Crystal & Symmetry & System & lab value & Functional & Remark & Theoretical energy band gap [eV] \\
\hline
Ba3In2O5Cl2 & I4/mmm, No. 139 & - & - & HSE & - & 2.9 \\
BiInSe3 & Cmc2_1, No. 36 & - & BiInSe3 (alloy, R-3m): band gap = 0.85 eV (film, optical) & HSE & - & 1.3 \\
hexagonal TaSi2 & - & spin polarisation off & TaSi2 (P6422): band gap = 0 eV (a metal, no gap) & r²SCAN & - & 0.0 \\
Y2HgO4 & C2/m, No. 12 & - & - & HSE & - & 3.7 \\
Cu2Ga2Te3Se & C2, No. 5 & - & - & HSE06+D3 & - & 1.5 \\
Rb7Na4La4AuF24 & P1, No. 1 & spin polarisation off & - & r²SCAN+U & - & 4.2 \\
IrIn31Sb32 & P-43m, No. 215 & - & - & HSE & - & 0.0 \\
TaPd12In3 & I4/mmm, No. 139 & - & - & r²SCAN & - & 0.0 \\
Zn15CrHf16O48 & P1, No. 1 & - & - & HSE & - & 2.6 \\
Cu8Si & I4/mmm, No. 139 & - & - & r²SCAN & - & 0.0 \\
Ba7CdAs16S32 & P1 & - & - & HSEsol & - & 2.3 \\
Sr2MgH6 & P-3m1, No. 164 & - & - & HSE & - & 3.7 \\
LiSb2(PO4)3 & P2_1/c, No. 14 & - & - & DD-r²SCANH with spin-orbit coupling & - & 5.9 \\
MgSbF5 & P2_1/c, No. 14 & - & - & DD-r²SCANH with spin-orbit coupling & - & 7.8 \\
Zn16Si8O31S & P1 & - & - & an optimally tuned hybrid with spin-orbit coupling & - & 5.1 \\
CaIn2P2 & P6_3/mmc, No. 194 & - & - & HSE & - & 1.1 \\
Mg3ZnTe4 & P-43m, No. 215 & - & - & DD-RSH-CAM with spin-orbit coupling & - & 3.2 \\
SrIn2O4 & Pnma & - & band gap = 3.8 eV (orthorhombic, powder, UV-vis diffuse reflectance) & an optimally tuned hybrid with spin-orbit coupling & - & 4.0 \\
Bi15InO24 & P1 & - & - & r²SCANh & - & 3.4 \\
Ge32TeSe31 & Pm-3m, No. 221 & - & - & r²SCAN & - & 0.0 \\
CuInTeS & Cc, No. 9 & - & - & r²SCAN+rVV10 & - & 0.5 \\
β-MgMoO4 & - & - & band gap = 4.97 eV (single crystal, optical absorption edge) & an optimally tuned hybrid with spin-orbit coupling & - & 6.2 \\
BaCaGe & Pnma, No. 62 & - & - & G0W0 with spin-orbit coupling & - & 0.8 \\
RbAg15Ga16Se24S8 & P1 & - & - & HSE & - & 1.6 \\
Ca26Hg(O2)27 & I4/mmm & - & - & HSE & - & 3.0 \\
LuGaO3 & P6_3cm, No. 185 & - & - & HSE & - & 4.6 \\
Zr2B & P-6m2, No. 187 & - & - & r²SCAN & - & 0.0 \\
V3Mn3Si2 & R32, No. 155 & - & - & r²SCAN & - & 0.0 \\
Rb2CuTaS4 & Fddd & - & - & DD-r²SCANH with spin-orbit coupling & - & 4.3 \\
AgZn2InTe4 & I-42m, No. 121 & - & - & DD-r²SCANH with spin-orbit coupling & - & 1.4 \\
SrErAgSe3 & Cmcm, No. 63 & - & - & HSE & 4f levels left out & 2.2 \\
TmCuMo2O8 & P2/c, No. 13 & - & - & r²SCAN & 4f levels left out & 0.8 \\